Compound  Symmetry  System  Theory  Remark  Result  experiment
Ga4Si3GeO14  R-3m  -  evGW@r2SCAN  -  computed min. direct gap 5.024 eV; optical transition energy (median) 13.36 eV  -
TaMn4Al3  P4/mmm  -  DFT-PBEsol  doubtful: the cell is unstable against strain in DFT  Voigt–Reuss–Hill shear modulus 82.60 GPa; Young's modulus (Voigt–Reuss–Hill average) 215.1 GPa; elastic stiffness c11 256.6 GPa; elastic stiffness c12 156.5 GPa; elastic stiffness c13 136.2 GPa; elastic stiffness c33 259.6 GPa  -
TaSeS  Pm  -  rev-vdW-DF2  -  E_f -1.00 eV atom⁻¹  -
Sc4PtNi2Al  R-3m  biaxial ε∥ = -0.5%, (0001) plane  PET-OMAD-S (machine-learned potential)  -  cell volume per atom 16.7 Å³/atom  -
Y4PAsSb2  P2/m  -  DFT-r2SCAN  -  cell volume per atom 26.7 Å³/atom  -
LaAuS2  Pc  -  optPBE-vdW  -  average electron effective mass 0.63 mₑ  -
LiScTiCoCu2Al3  Pm  -  DFT-HSE06  -  electronic density of states near the Fermi level (within about 0.2 eV) 0.438 states/eV per atom  -
BaSnS3  Pm-3m  at a pressure of 12 GPa  DFT-PBEsol  -  cell volume per atom 22.0 Å³/atom  -
LaRhPtSi2  P4/nmm  -  DFT-PBEsol  -  electronic density of states near the Fermi level (within about 0.2 eV) 0.414 states/eV per atom; Voigt–Reuss–Hill shear modulus 74.54 GPa; Young's modulus (Voigt–Reuss–Hill average) 193.4 GPa; elastic stiffness c11 257.8 GPa; elastic stiffness c12 102.0 GPa; elastic stiffness c13 121.0 GPa  -
ZrPt6Cu  P4/mmm  -  PET-MAD-S 1.6 (machine-learned potential)  without LO-TO splitting  maximum zone-center phonon frequency (no LO-TO splitting) 195 1/cm  -
Hf2Ga3  Cmcm  +1.5% uniaxial strain along [010]  DFT-PBEsol  -  electronic density of states near the Fermi level (within about 0.2 eV) 0.332 states/eV per atom; uniaxial stress (+ tensile, − compressive) 2.611 GPa  -
monoclinic Ba2BiTaO6  -  -  rev-vdW-DF2  -  cell volume per atom 16.1 Å³/atom  -
PbHg2SeTe2  P3m1  same cell size and shape as PbCd2SeTe2  DFT-r2SCAN  -  average nearest-neighbour interatomic distance 2.829 Å; Hg-site bond length averaged over the 4 nearest neighbours 2.789 Å  -
C8H9NOS  P-1  at a pressure of 1.5 GPa  r2SCAN+D3(BJ)  doubtful  average electron effective mass 2.76 mₑ  -
CsAlTe2  Immm  at a pressure of 8 GPa  DFT-r2SCAN  -  computed Eg 1.50 eV  -
LiYO2  P4/nmm  -  TPSS  -  computed Eg 1.53 eV  -
Ga7P2Bi4Sb  R3m  -  DFT-HSE06  doubtful  computed min. direct gap 0.252 eV  -
Y2Cr2C3  C2/m  biaxial ε∥ = -2%, (001) plane  DFT-HSE06  -  cell volume per atom 12.8 Å³/atom  -
AgFe2SbTe4  C2  -  DFT-r2SCAN  -  computed Eg 0.00 eV  -
HgSnSe  P3m1  -  DFT-r2SCAN  -  Voigt–Reuss–Hill shear modulus 8.25 GPa; Young's modulus (Voigt–Reuss–Hill average) 22.16 GPa; elastic stiffness c11 52.43 GPa; elastic stiffness c12 26.23 GPa; elastic stiffness c13 17.26 GPa  -
NaCrHfTe4  Cm  spin-paired calculation  DFT-r2SCAN  -  crystal density 6.377 g/cc; average nearest-neighbour interatomic distance 2.803 Å  -
C14H6Mn2O6  P-1  at 1.5 GPa  PET-OMAD-S+D3(BJ) (machine-learned potential)  -  cell volume per atom 10.4 Å³/atom  C14H6Mn2O6 (P-1) at ambient pressure: volume = 12.14 Å³/atom (150 K, diffraction)
KAg2PO4  I-42m  -  DFT-r2SCAN  -  a 5.798 Å; c lattice constant 6.827 Å; crystal density 5.062 g/cc; average nearest-neighbour interatomic distance 1.909 Å  -
Au2Se  Pn-3m  -  DFT-r2SCAN  -  computed min. direct gap 2.011 eV  -